{"formula": "barium cobalt boride BaCo2B2", "sg": "I4/mmm", "xc": "DFT (r2SCAN)", "Bader partial charge averaged over Ba sites [e]": 1.22, "Bader partial charge averaged over Co sites [e]": -0.08, "Bader partial charge averaged over B sites [e]": -0.53}
{"formula": "TiTaAlC", "sg": "P63mc", "xc": "DFT (r2SCAN)", "Ti 3d orbital occupancy per atom": 2.8, "normalized first moment of the occupied Ti 3d projected density of states about EF [eV]": -2.50, "Ta 5d orbital occupancy per atom": 3.9, "normalized first moment of the occupied Ta 5d projected density of states about EF [eV]": -3.19, "Al 3p orbital occupancy per atom": 2.3, "normalized first moment of the occupied Al 3p projected density of states about EF [eV]": -2.99}
{"formula": "barium calcium tungsten oxide Ba2CaWO6", "sg": "R-3", "xc": "DFT (r2SCAN)", "calculated bandgap [eV]": 3.4, "measured": "Ba2CaWO6 (I4/m): band gap 3.6 eV (powder, diffuse reflectance)"}
{"formula": "lanthanum silver nitride La3AgN", "sg": "Cmcm", "xc": "r2SCAN+rVV10", "11 component of the elastic stiffness tensor in Voigt notation [GPa]": 76.6, "12 component of the elastic stiffness tensor in Voigt notation [GPa]": 40.2, "13 component of the elastic stiffness tensor in Voigt notation [GPa]": 49.3, "22 component of the elastic stiffness tensor in Voigt notation [GPa]": 79.4, "23 component of the elastic stiffness tensor in Voigt notation [GPa]": 45.3, "33 component of the elastic stiffness tensor in Voigt notation [GPa]": 85.6}
{"formula": "rubidium protactinium selenide RbPaSe2", "sg": "R-3m", "xc": "r2SCAN+rVV10", "net magnetization [μB/atom]": 0.0}
{"formula": "La-Mg-In compound La4Mg3In", "sg": "R-3m", "xc": "DFT (r2SCAN)", "dNN(La–Mg) [angstrom]": 3.38, "dNN(La–In) [angstrom]": 3.43}
{"formula": "Ca-Zn compound Ca5Zn3", "sg": "P4/mmm", "xc": "DFT (r2SCAN)", "dNN(Ca–Zn) [angstrom]": 3.15}
{"formula": "Ca-Ni-Al-Sn compound Ca3NiAl3Sn2", "sg": "P-62m", "xc": "DFT (r2SCAN)", "electronic density of states N(EF) with SO coupling [per eV per atom]": 0.33}